Simulation summary

1. rock salt InSe, ε_[001] = +2%, uniaxial: DFT (PBEsol) (remark: without LO-TO splitting) highest Γ-point phonon frequency 110 1/cm; vs measured: unstrained InSe (gamma (layered), R3m): highest zone-centre phonon 227 cm⁻¹ (Raman)
2. trigonal HfTiSe2Te2 (#156): rev-vdW-DF2 (remark: without LO-TO splitting) highest Γ-point phonon frequency 279 1/cm
3. hexagonal CaTe (#194), ε_[1-100] = +0.5%, uniaxial: r2SCAN meta-GGA (remark: without LO-TO splitting) highest Γ-point phonon frequency 251 1/cm
4. cubic Li2O (#225): r2SCAN+D3(BJ) (remark: without LO-TO splitting) highest Γ-point phonon frequency 565 1/cm; vs measured: highest zone-centre phonon 520 cm⁻¹ (antifluorite, powder, Raman spectroscopy)
5. orthorhombic TaRuAl (#74): r2SCAN meta-GGA (remark: without LO-TO splitting) highest Γ-point phonon frequency 531 1/cm
6. monoclinic ZrSe2I2 (#12), -1% equibiaxial strain in (001): HSE06+D3(BJ) (remark: without LO-TO splitting) highest Γ-point phonon frequency 334 1/cm
7. CuAgCdSnS2Te2 (C2): rev-vdW-DF2 (remark: without LO-TO splitting) highest Γ-point phonon frequency 270 1/cm
8. tetragonal NbAs (#109), -1.2% equibiaxial strain in (100): PET-MAD-S 1.6 (machine-learned potential) (remark: without LO-TO splitting) highest Γ-point phonon frequency 276 1/cm; vs measured: unstrained NbAs (body-centred tetragonal, non-centrosymmetric (C4v), I41md): highest zone-centre phonon 275 cm⁻¹ (single crystal, 300 K, Raman spectroscopy)
9. monoclinic NbSe2Cl2 (#12): r2SCAN+D3(BJ) (remark: without LO-TO splitting) highest Γ-point phonon frequency 354 1/cm
10. tetragonal Cd2Hg2ZnS5 (#119), -1% equibiaxial strain in (001): PET-OMat-S (machine-learned potential) (remark: without LO-TO splitting) highest Γ-point phonon frequency 281 1/cm
11. trigonal InAl3P3Sb (#156), at the lattice parameters of InGa3P3Sb: SevenNet-0 (machine-learned potential) (remark: without LO-TO splitting) highest Γ-point phonon frequency 408 1/cm
12. Ag5Pd (R32), on the lattice of Ag5In: DFT (PBEsol) (remark: without LO-TO splitting) highest Γ-point phonon frequency 158 1/cm
13. trigonal Nb3VGa2C2 (#156): DFT (PBEsol) (remark: without LO-TO splitting) highest Γ-point phonon frequency 668 1/cm
14. Pb2CaMoO6 (C2/m): SevenNet-0+D3(BJ) (machine-learned potential) (remark: without LO-TO splitting) highest Γ-point phonon frequency 720 1/cm
15. MnP-type NiSi (Pnma), -1% biaxial strain in the (100) plane: r2SCAN meta-GGA (remark: without LO-TO splitting) highest Γ-point phonon frequency 422 1/cm; vs measured: NiSi (Pnma): highest zone-centre phonon 398 cm⁻¹ (film, Raman scattering at room temperature)
16. monoclinic Sr2Zn4AlInSi2 (#5): DFT (PBEsol) (remark: without LO-TO splitting) highest Γ-point phonon frequency 337 1/cm
17. CsNbO3 (R3m): DFT-LDA (remark: without LO-TO splitting) highest Γ-point phonon frequency 594 1/cm
18. hexagonal TiB2, +2.4% equibiaxial strain in (10-10): AM05 (remark: without LO-TO splitting) highest Γ-point phonon frequency 905 1/cm
19. tetragonal TaMo8 (#139), pressurized to 3 GPa: MACE-MPA-0 (machine-learned potential) (remark: without LO-TO splitting) highest Γ-point phonon frequency 264 1/cm
20. gamma-H4NBr (P4/nmm), -0.75% uniaxial strain along [100]: PET-OMAD-S+D3(BJ) (machine-learned potential) (remark: without LO-TO splitting) highest Γ-point phonon frequency 3109 1/cm; vs measured: unstrained H4NBr (phase II, disordered cubic (CsCl type), P-43m): highest zone-centre phonon 3135 cm⁻¹ (single crystal, 300 K, F2 N-H stretch (nu3), highest Raman-active fundamental, Raman scattering)
21. tetragonal BaTiO3 (P4mm), -0.8% biaxial strain in the (110) plane: r2SCAN meta-GGA (remark: without LO-TO splitting) highest Γ-point phonon frequency 541 1/cm; vs measured: unstrained BaTiO3 (P4mm): highest zone-centre phonon 515 cm⁻¹ (single crystal, Raman)
22. Ti2Bi5O12 (C2/m): DFT (PBEsol) (remark: without LO-TO splitting) highest Γ-point phonon frequency 630 1/cm
23. orthorhombic PbCl2, pressurized to 2 GPa: DFT (PBEsol) (remark: without LO-TO splitting) highest Γ-point phonon frequency 229 1/cm
24. tetragonal LaGa2Sb (#123): MACE-MPA-0 (machine-learned potential) (remark: without LO-TO splitting) highest Γ-point phonon frequency 121 1/cm